HSE06 predicts that La3SbO3 (space group C2/m) has an average volume per atom of 22.1 A^3/atom. In the lab, La3SbO3 (C2/m) shows a volume of 22.02 Å³/atom (293 K, diffraction). r2SCAN predicts that SrIr2GaSi (1 0 1) (space group P4/nmm) has an E_surf of 1.38 J m⁻². r2SCAN gives ordered Zr0.25Ti0.75Al (space group P4/mmm) a calculated density of 4.21 g/cm3, an E_hull (compound itself excluded from the hull) of 38 meV/atom, a cohesive energy (E_coh) of 4.69 eV/atom and a Fermi-level density of states of 0.79 per eV per atom. r2SCAN+rVV10 predicts that the (0001) surface of ScInTe3 (space group R3c) has an E_surf of 0.25 J m⁻². r2SCAN+U gives spinel cadmium chromite (space group Fd-3m) a formation energy from the elements of -2.12 eV/atom. r2SCAN+rVV10 predicts that KCd2Bi2 (space group P4/nmm) has an elastic shear modulus of 11 GPa and an E of 31 GPa. r2SCAN gives Cs2Ba(TeO3)2 (space group R-3m) (remark: without LO-TO splitting) a highest-frequency Γ mode without LO–TO splitting of 759 1/cm. r2SCAN+rVV10 predicts that Li2TaN2F (0001) (space group P-3m1) has an E_surf of 0.99 J m⁻². r2SCAN with the gap of G0W0 from r2SCAN, with independent particles gives Mg2SnSe4 (space group Pnma) (gap: G0W0, wavelength: 532, height: 106) a maximum principal index of refraction at λ = 532 nm of 2.74. r2SCAN with independent particles and r2SCANh's gap, at long wavelengths gives pyrochlore Lu2Pt2O7 (gap: own, wavelength: 295, thickness: 500) a zero-frequency IPA refractive index n(0) of 2.422 and a long-wavelength birefringence in the independent-particle approximation of 0.000. HSE06 predicts that LiInF4 (space group Pbcn) has a net magnetization of 0.00 μB/atom. a photodiode's simulation (drift-diffusion, with HSE06's gap and AMSET on r2SCAN's bands) predicts that Al4GeO8 (space group C2/m) has a photodiode 3 dB bandwidth of 0.84 GHz, an efficiency-bandwidth product of 0.13 GHz, a saturation current density J_sat of 197.6 A/cm² and a QE (λ = 193 nm) of 16 %. r2SCAN gives the (010) surface of Ba4Ag3Mn2O4Se4 (space group Ibam) an E_vac − E_VBM of 4.10 eV. r2SCAN gives HoRuGa3 (space group Pm-3m) an average volume per atom of 17.1 A^3/atom. the Bethe-Salpeter equation for an X-ray absorption spectrum (on r2SCAN's bands) gives GeSeS (space group I212121) a BSE-calculated cross-section σ at the first peak of the sulfur K-edge NEXAFS spectrum of 0.42 Mb. r2SCAN gives SrCa2Ga4 (space group Immm) a B0 of 43 GPa. r2SCAN predicts that Ca3AgSn3 (space group Imm2) has a ρ(300 K) of 89.5 μΩ·cm. PBEsol predicts that ScTaRu2 (space group Fm-3m) has an average volume per atom of 15.5 A^3/atom. r2SCAN gives Hf3CoGe3 (1 0 -1) (space group C2/m) (NSP calculation) an E_surf of 1.82 J m⁻². r2SCAN gives LuNbN2 (space group Pnma) (remark: without scattering by electrons; metallic, and in good metals electrons carry most of the heat; the lattice part leaves out scattering by electrons, so may be too high) a κph,a (300 K, r2SCAN BTE) of 12.08 W/(m K), a b-axis lattice thermal conductivity at 300 K from the Boltzmann transport equation with r2SCAN of 17.66 W/(m K), a lattice thermal conductivity along [001] at 300 K obtained by solving the BTE with r2SCAN force constants of 9.56 W/(m K), a direction-averaged phonon thermal conductivity of the isotopically pure crystal at 300 K from the Boltzmann transport equation with r2SCAN of 13.11 W/(m K) and a LTC in the direction of easiest heat flow at 300 K from the phonon Boltzmann equation at the r2SCAN level of 17.66 W/(m K). r2SCAN predicts that NaGeTaO5 (space group C2/c) has a calculated density of 5.76 g/cm3, an E_hull (compound itself excluded from the hull) of -4 meV/atom and a cohesive energy (E_coh) of 5.86 eV/atom. phonons at Γ and the response to a field (r2SCAN+rVV10) gives La2PdSe3 (space group Pnma) an ε_static as supplied to AMSET of 27.3 and an effective polar optical phonon energy of 18 meV. r2SCAN+U+rVV10 gives Cs2MnCl4 (cesium tetrachloromanganate(II)) (space group I4/mmm) an elastic shear modulus of 8 GPa and an E of 22 GPa. HSE06 gives SrCrO4 (strontium chromate) (space group I41/a) a calculated direct band gap of 3.93 eV. r2SCAN predicts that the (001) surface of Cs4HfO4 (space group P21/c) has an E_surf of 0.22 J m⁻². r2SCAN, quasi-harmonic to first order gives NaV2O4 (space group Pmmn) an αV/3 at 300 K (r2SCAN) of 13.3 10⁻⁶/K, an average linear thermal expansion coefficient from 300 to 1000 K calculated with r2SCAN of 14.3 10⁻⁶/K, an average Grüneisen parameter at 300 K (r2SCAN) of 1.05 and a (∂P/∂T)_V at 300 K (r2SCAN) of 2.92 MPa/K. r2SCAN predicts that BiInTe (space group Pnma) has a B0 of 20 GPa. r2SCAN predicts that ErSCl (space group Pmmn) has an electron-phonon coupling strength calculated with r2SCAN for 0.05 added electrons per atom of 1.07, an α²F-weighted log-average phonon energy from r2SCAN with 0.05 excess electrons per atom of 10.0 meV, a Tc (anisotropic, r2SCAN, 0.05 e⁻/atom doping) of 10.8 K and a r2SCAN superconducting Tc for n-type doping of 0.05 electrons/atom of 8.8 K. r2SCANh gives Tl3TaO4 (space group P63/m) an average volume per atom of 24.6 A^3/atom. r2SCAN gives Sc2NiP (space group Amm2) a phonon-limited resistivity at 300 K along the most conductive direction (r2SCAN, with any spin-orbit correction) of 26.41 μΩ·cm. r2SCAN gives In6TeO12 (space group R-3) a formation energy from the elements of -1.73 eV/atom. r2SCAN predicts that Sc4As3Se (space group Cmmm) has a r2SCAN square-wire resistivity ρ (w = 8 nm, T = 300 K, any SOC correction included) of 32.2 μΩ·cm, a r2SCAN Drude scattering time τ of electrons at 300 K, including any SOC correction of 20.3 fs, a phonon-limited resistivity at 77 K from the Ziman formula (r2SCAN, including any spin-orbit correction) of 1.69 μΩ·cm, a Drude plasma frequency from r2SCAN, SOC-corrected where applicable of 3.83 eV, a phonon-limited TCR at 300 K (r2SCAN, including any SOC correction) of 0.386 % per K and a resistivity anisotropy ρ_max/ρ_min of 1.03.